Simulation summary

CsCu5Se3 (Pmma) by GGA-PBEsol → cell volume per atom 19.8 Å3/atom [observed: volume 20.49 Å³/atom (300 K, diffraction)]
Co4TiZrSc2 (#123) by r²SCAN (remark: doubtful) → cell volume per atom 15.2 Å3/atom
PbGe3O8 (P2) by r²SCAN → cell volume per atom 10.2 Å3/atom
ordered Cs0.5Rb0.5Hg (#2) by HSE → cell volume per atom 49.5 Å3/atom
Pd3Co5 (#160) by MACE-MPA-0 (machine-learned potential) → cell volume per atom 12.8 Å3/atom
BiSb5Se9 (#8) by HSE06+D3 → cell volume per atom 27.5 Å3/atom
Pb5Co11 (#221) by r²SCAN → cell volume per atom 14.9 Å3/atom
Nb3Ti3C2As2 (#8) by r²SCAN → cell volume per atom 14.2 Å3/atom
Y2Sc4P2As3Sb (Cm) by r²SCAN → cell volume per atom 22.2 Å3/atom
AlCr3Mn2Se8 (#166) by HSE → cell volume per atom 21.8 Å3/atom
SnO2 (C2/m) by MACE-MPA-0 (machine-learned potential) → cell volume per atom 13.3 Å3/atom [observed: SnO2 (P42/mnm): volume 11.97 Å³/atom (diffraction)]
TiAu9 (C2/m) by PET-OMat-S (machine-learned potential) → cell volume per atom 17.7 Å3/atom